Calculated properties

1. ZrSnS4 in P2/m: PBE+D3(BJ) volume 22 Å³ per atom
2. HZO in P-4m2, +3% strain applied along the [110] axis: DFT (PBE) volume 12 Å³ per atom
3. SnGe2Se3 in P-3m1, +1% (0001) biaxial strain: DFT (PBEsol) volume 23 Å³ per atom
4. InGa3TeSe3 in P3m1: r²SCAN+D3(BJ)-ATM formation energy -0.6 eV per atom
5. Ce2Li3Ag in R-3m: MACE-MPA-0 (machine-learned potential) formation energy 0.1 eV per atom
6. Pb2AlNbO6 in P4/mmm: MACE-MPA-0 (machine-learned potential) (remark: without LO-TO splitting) highest zone-center phonon frequency 655 cm⁻¹
7. HfTi3O8 in C2/m, +1% (100) biaxial strain: DFT (PBEsol) (remark: doubtful) mean electron effective mass 0.91 electron masses
8. ZnO in F-43m, +2% biaxial strain in the (111) plane: PET-MAD-S 1.6 (machine-learned potential) (remark: without LO-TO splitting) highest zone-center phonon frequency 373 cm⁻¹ [measured: unstrained ZnO (P63mc): highest zone-centre phonon 551.7 cm⁻¹ (single crystal, 10 K, inelastic neutron scattering)]
9. FePtPdNi in Pmmm, +1% uniaxial strain along [010]: DFT (PBE) volume 14 Å³ per atom
10. Sc3InN4 in P4/mmm, +1% strain applied along the [100] axis: DFT (PBEsol) lattice constant c 9.062 Å, density 5.455 g/cm³, mean distance to the nearest neighbour 2.224 Å, shortest distance from N to its first shell of neighbours 2.189 Å, longest distance from N to its first shell of neighbours 2.342 Å, mean transverse strain -0.208 %
11. Nb3RuCN2 in I4mm, 2 GPa: DFT (PBEsol) density of states within about 0.2 eV of the Fermi level 0.565 states/eV per atom
12. Ti3ScN in Pm-3m, 1.5 GPa: rVV10 calculated band gap 0.0 eV
13. Ta2Nb3N5 in R-3m, 20 GPa: DFT (PBE) volume 10 Å³ per atom
14. Ir2PtNiSi4 in Pm, -2% (100) biaxial strain: DFT (PBEsol) density of states within about 0.2 eV of the Fermi level 0.252 states/eV per atom, energy relative to the unstrained cell 13.55 meV/atom, mean in-plane stress, positive in tension -7.715 GPa
15. nickeline (nickel arsenide), 2.5 GPa: DFT (PBEsol) (remark: without LO-TO splitting) highest zone-center phonon frequency 307 cm⁻¹
16. AlRe3 in Fm-3m: DFT (r2SCAN) (remark: doubtful) density of states at the Fermi level 0.752 states/eV per atom, mean Fermi velocity 3.683 10⁵ m/s
17. Al5P3As2 in R3m: DFT (PBE) mean electron effective mass 0.33 electron masses
18. W3Zr4MoSi8 in Pm: DFT (PBEsol) mean distance from the Zr site to its 7 nearest neighbours 2.724 Å
19. In3GaAs2Sb2 in Cm: DFT (r2SCAN) shortest distance from In to its first shell of neighbours 2.637 Å, longest distance from In to its first shell of neighbours 2.842 Å
20. GeZrO4 in Cmmm, uniaxially strained by +2% along [010], zero transverse strain: DFT (PBE) calculated smallest direct gap 1.421 eV
21. In3P2Sb in P3m1, +2% (0001) biaxial strain: DFT (r2SCAN) calculated band gap 0.0 eV
22. cubic boron nitride, under biaxial strain of +3% in the (111) plane, other dimensions fixed: DFT (PBE) static dielectric constant 7 [measured: unstrained BN (cubic, F-43m): static permittivity 7]
23. Pt3In3Sn2 in Pmm2: MACE-MPA-0 (machine-learned potential) volume 23 Å³ per atom
24. FeSi-type RuGe, 8 GPa: DFT (r2SCAN) volume 14 Å³ per atom